First-principles data

Formula & Symmetry & Functional & Remark & Result & measured \\
\hline
FeMnB2 & Amm2 & r2SCAN meta-GGA & - & largest site-resolved magnetic moment 2.47 μB; spontaneous magnetization 1.55 T; unsigned degree of spin polarisation at E_F 19 %; energy change from FM to the most stable non-FM ordering 43 meV per magnetic atom & FeMnB2 (alloy, Pnma): saturation moment per atom 0.6816 μB (magnetometry) \\
IrUSi & Pnma & r2SCAN meta-GGA & - & largest site-resolved magnetic moment 1.89 μB; spontaneous magnetization 0.00 T; unsigned degree of spin polarisation at E_F 0.00 %; energy change from FM to the most stable non-FM ordering -58 meV per magnetic atom & - \\
Pt3Au2 & R-3m & r2SCAN meta-GGA & the magnetic order is undecided & largest site-resolved magnetic moment 0.40 μB; spontaneous magnetization 0.00 T; unsigned degree of spin polarisation at E_F 0.00 %; energy change from FM to the most stable non-FM ordering -2 meV per magnetic atom & - \\
Ba4Fe2S4I5 & I4/m & r2SCAN meta-GGA & - & largest site-resolved magnetic moment 3.22 μB; spontaneous magnetization 0.00 T; energy change from FM to the most stable non-FM ordering -317 meV per magnetic atom & - \\
Sc8C2N3 & C2/m & r2SCAN meta-GGA & - & largest site-resolved magnetic moment 0.13 μB; spontaneous magnetization 0.15 T; unsigned degree of spin polarisation at E_F 15 %; energy change from FM to the most stable non-FM ordering 13 meV per magnetic atom & - \\
NiTeO4 & P2/c & r2SCAN meta-GGA & - & largest site-resolved magnetic moment 1.65 μB; spontaneous magnetization 0.00 T; energy change from FM to the most stable non-FM ordering -17 meV per magnetic atom & - \\
Gd2W4O15 & P21/c & r2SCAN meta-GGA & the magnetic order is undecided & largest site-resolved magnetic moment 6.87 μB; spontaneous magnetization 0.00 T; energy change from FM to the most stable non-FM ordering 0.0 meV per magnetic atom & - \\
V2F7 & Pbcn & r2SCAN meta-GGA & the magnetic order is undecided & largest site-resolved magnetic moment 1.09 μB; spontaneous magnetization 0.31 T; energy change from FM to the most stable non-FM ordering 0.0 meV per magnetic atom & - \\
Al5Pt3Ce2 & Cmc21 & r2SCAN meta-GGA & - & largest site-resolved magnetic moment 0.82 μB; spontaneous magnetization 0.00 T; unsigned degree of spin polarisation at E_F 0.00 %; energy change from FM to the most stable non-FM ordering -25 meV per magnetic atom & - \\
CaV3O8 & P21/m & r2SCAN+U & the magnetic order is undecided & largest site-resolved magnetic moment 0.42 μB; spontaneous magnetization 0.08 T; energy change from FM to the most stable non-FM ordering 0.0 meV per magnetic atom & - \\
CoMn3Nb2 & P63/mmc & r2SCAN meta-GGA & - & largest site-resolved magnetic moment 2.76 μB; spontaneous magnetization 0.00 T; unsigned degree of spin polarisation at E_F 0.00 %; energy change from FM to the most stable non-FM ordering -52 meV per magnetic atom & - \\
Mn3Sn2 & Pnma & r2SCAN meta-GGA & the magnetic order is undecided & largest site-resolved magnetic moment 3.72 μB; spontaneous magnetization 1.34 T; unsigned degree of spin polarisation at E_F 51 %; energy change from FM to the most stable non-FM ordering 2 meV per magnetic atom & ordered moment 3 μB (powder, for Mn, neutron diffraction at low temperature) \\
Cu3Ti2 & I4/mmm & r2SCAN meta-GGA & the magnetic order is undecided & largest site-resolved magnetic moment 0.48 μB; spontaneous magnetization 0.00 T; unsigned degree of spin polarisation at E_F 0.00 %; energy change from FM to the most stable non-FM ordering -3 meV per magnetic atom & - \\
CrLuO4 & I41/amd & r2SCAN+U & - & largest site-resolved magnetic moment 0.81 μB; spontaneous magnetization 0.15 T; energy change from FM to the most stable non-FM ordering 6 meV per magnetic atom & - \\
ZnMg14CuO16 & Pmmm & r2SCAN+U & - & largest site-resolved magnetic moment 0.67 μB; spontaneous magnetization 0.00 T; energy change from FM to the most stable non-FM ordering -23 meV per magnetic atom & - \\
AlZn2Ti2 & Cmmm & r2SCAN meta-GGA & the magnetic order is undecided & largest site-resolved magnetic moment 0.68 μB; spontaneous magnetization 0.26 T; unsigned degree of spin polarisation at E_F 2 %; energy change from FM to the most stable non-FM ordering 0.0 meV per magnetic atom & - \\